## ilmenite-type MgGeO3 (R-3), on the lattice of MgCoO3
HSE06 hybrid DFT results
calculated band gap: 5.9 eV
experiment: unstrained MgGeO3 (Pbca): optical gap 5.68 eV (polycrystal, 295 K, diffuse reflectance)

## monoclinic Si₅C₄Ge (Cm), +1% axial strain in the [100] direction
PBE+D3 results
calculated band gap: 0.0 eV

## cubic SrPbHf₂O₆ (Fm3̄m), using the SrCaHf₂O₆ cell parameters
DFT (PBEsol) results
calculated band gap: 3.1 eV

## trigonal Al₄TeSe₂S (P3m1)
HSE06@PBE results
calculated band gap: 1.2 eV

## alpha-MgCl2 (R-3m)
rev-vdW-DF2 results
calculated band gap: 5.4 eV
experiment: band gap 9.2 eV

## cubic MnIn₄ (Im3̄m)
DFT (PBEsol) results
calculated band gap: 0.0 eV

## triclinic Ge₂BiSbTe₅ (P1), P1 atomic arrangement with 44% mixed pairs
PBE0 results
calculated band gap: 1.0 eV

## Tl2SnF6 (P-3m1)
mBJ results
calculated band gap: 5.1 eV